r²SCAN+rVV10 predicts that tetragonal AlGa₁₀ZnZr₄ (P4mm, #99) has a net moment of 0.00 μB/atom. r²SCAN+U predicts that a (010)-oriented surface of o-LiMnO₂ has an adsorption energy of H2O on a metal or metalloid ion of -0.38 eV, an adsorption energy of CO on a metal or metalloid ion of -0.12 eV and an adsorption energy of CO on a metal or metalloid ion less that of H2O of 0.26 eV. r²SCAN gives OsSe2 (Pnnm) an energy of formation of -0.26 eV/atom. In the lab, OsSe2 (cubic, Pa-3) shows a formation enthalpy of -120.1 kJ/mol (298 K). PBE0 predicts that monoclinic HfO2 (P21/c) has a calculated least direct gap of 6.55 eV, a density of 10.08 g/cm³ and an energy above competing phases of -380 meV/atom. When it is measured, the smallest direct gap is 5.61 eV (monoclinic, powder, 300 K, diffuse reflectance) and the density is 10.108 g/cm³ (monoclinic, baddeleyite type, 298 K, X-ray density). r²SCAN+U+rVV10 gives triclinic Ni₉O₁₀ (P1̄, #2) a largest atomic moment of 1.66 μB, a magnetisation of 0.00 T and a lead of parallel spins over the best other order of -68 meV per magnetic atom. r²SCAN gives Ba3BiO (Pm-3m) a volume of 32.3 Å³/atom. r²SCAN gives monoclinic P₃SbSi₂Zn₂ (C2, #5) a calculated band gap of 1.17 eV. G₀W₀@r²SCAN predicts that monoclinic BaCs₂O₇P₂ (P2₁/c, #14) has a calculated band gap by G0W0 of 7.99 eV. r²SCAN gives rhombohedral Ni₃Si₄ (R3̄m, #166) a mean energy of a set of vacancies of 1.43 eV. r²SCAN predicts that a (112)-oriented surface of tetragonal B₂La₃N₃Ni₂ (I4/mmm, #139) (spin polarization neglected) has a surface energy of 0.98 J/m2. r²SCAN predicts that a (112̄0)-oriented surface of rhombohedral Ag₈CrGa₇O₁₆ (R3̄m, #166) has a surface energy of 1.09 J/m2. r²SCAN gives Zn2Ta2O7 (Fd-3m) a density of 7.64 g/cm³, an energy above competing phases of 199 meV/atom and a cohesive energy of 5.91 eV/atom. ensemble Monte Carlo (on r²SCAN's valleys corrected by HSE06) predicts that monoclinic S₂SeZn₃ (Cc, #9) (bands: hse06, direction: fastest, kelvin: 300, field: 100, length: 50) has a mean velocity of electrons over their first 50 nm at 100 kV/cm of 2.49 10⁷ cm/s and an electron mobility along the field by Monte Carlo of 600 cm²/(V s). r²SCAN gives a (102)-oriented surface of melilite-type Ca₂Ge₂O₇Zn a surface energy of 0.95 J/m2. HSE06+D3 gives Cu2ZnSnTeSe3 (P1) a volume of 23.6 Å³/atom. r²SCAN+rVV10 predicts that cubic HgPdPr₄ (F4̄3m, #216) has an energy of formation of -0.48 eV/atom.